Simulation summary

Crystal & Symmetry & System & expt. & Theory & Remark & Volume [Å³/atom] \\
\hline
trigonal CoRuNi & P3m1 & - & - & DFT (PBEsol) & - & 11.6 \\
tetragonal Sc₃Al₂N₅ & I4/mmm & - & - & optB86b-vdW & - & 10.3 \\
tetragonal NbSi₂C₃ & I4̄m2 & -3% uniaxial strain along [001] & - & DFT (PBEsol) & - & 11.5 \\
PbZn4Te5 & R3m & - & - & PET-OMAD-S+D3(BJ) (machine-learned potential) & - & 29.8 \\
hexagonal MnTe & - & -1% biaxial strain in the (0001) plane & unstrained MnTe (P63/mmc): volume = 25.20 Å³/atom (diffraction) & DFT (PBE) & - & 22.9 \\
TaGe & F-43m & - & - & DFT (PBE) & - & 25.1 \\
tetragonal CoNi₂Si₆ & I4/mmm & - & - & r2SCAN+rVV10 & - & 12.6 \\
V2CN & P4/mmm & -2.4% biaxial strain in the (110) plane & - & GFN1-xTB (tight binding) & - & 8.2 \\
triclinic TeSe₅ & P1 & - & - & PBE+D3(BJ) & - & 25.5 \\
monoclinic Na₂CO₃ & - & +1% uniaxial strain along [001] & unstrained Na2CO3 (C2/m): volume = 11.39 Å³/atom (110 K, diffraction) & PET-OMat-S (machine-learned potential) & - & 12.1 \\
tetragonal LaNi₂Sn₂ & I4/mmm & - & - & r2SCAN meta-GGA & - & 20.8 \\
trigonal W₂SeTe₃ & P3m1 & +1.2% uniaxial strain along [11-20] & - & rev-vdW-DF2 & - & 24.5 \\
delafossite PdCrO₂ & - & - & - & MACE-MPA-0 (machine-learned potential) & not the ground state & 12.0 \\
Zn3SeTe2 & P63mc & - & - & DFT (PBE) & - & 27.6 \\
orthorhombic HfZr₃Si₄ & Pmmm & - & - & PET-OMAD-S (machine-learned potential) & - & 17.4 \\
rhombohedral Bi₈S₉ & R3̄m & - & - & rev-vdW-DF2 & - & 27.6 \\
cubic LuIn₃ & Pm3̄m & - & volume = 23.59 Å³/atom (diffraction) & PW91 & - & 24.5 \\
trigonal Zn₈S₇Se & P3m1 & - & - & DFT-LDA & - & 19.1 \\
trigonal CdHgSe₂ & P3m1 & - & - & PBE+D3 & - & 29.3 \\
tetragonal MnFe₃ & P4/mmm & +2% biaxial strain in the (100) plane & - & DFT (PBEsol) & - & 10.9 \\
trigonal Tl₄Ga₄S₃Se₅ & P3m1 & - & - & PBE+D3(BJ) & - & 26.3 \\
orthorhombic WMo₂Si₆ & C222 & - & - & r2SCAN meta-GGA & - & 13.4 \\
triclinic SbAsP₂ & P1 & - & - & MACE-MPA-0+D3(BJ) (machine-learned potential) & - & 21.4 \\
spinel Na₂WO₄ & - & +0.8% biaxial strain in the (001) plane & unstrained Na2WO4 (Fd-3m): volume = 13.59 Å³/atom (298 K, diffraction) & DFT (PBEsol) & - & 13.7 \\
rhombohedral Zn₃InGaO₆ & R3m & - & - & PET-OMAD-S (machine-learned potential) & - & 11.8 \\
delta-FeSe & - & -0.75% biaxial strain in the (0001) plane & unstrained FeSe (P63/mmc): volume = 17.02 Å³/atom (diffraction) & DFT (PBE) & - & 15.8 \\
orthorhombic Sb₂O & Cmce & at 6 GPa & - & PET-OMat-S (machine-learned potential) & - & 21.4 \\
monoclinic SnSi₃O₈ & C2/m & -3% uniaxial strain along [010] & - & rigid-ion Morse (force field) & - & 9.1 \\
AlBN2 & R3m & +2% biaxial strain in the (0001) plane & - & DFT-LDA & - & 8.2 \\
rhombohedral FePt₂Ni₄ & R3̄m & - & - & MACE-MPA-0 (machine-learned potential) & - & 12.8 \\
CuAu-I ordered InGaAs₂ & P4̄m2 & - & - & SevenNet-l3i5 (machine-learned potential) & - & 26.7 \\
tetragonal InGaN₂ & I4̄2d & - & - & GFN1-xTB (tight binding) & - & 14.8 \\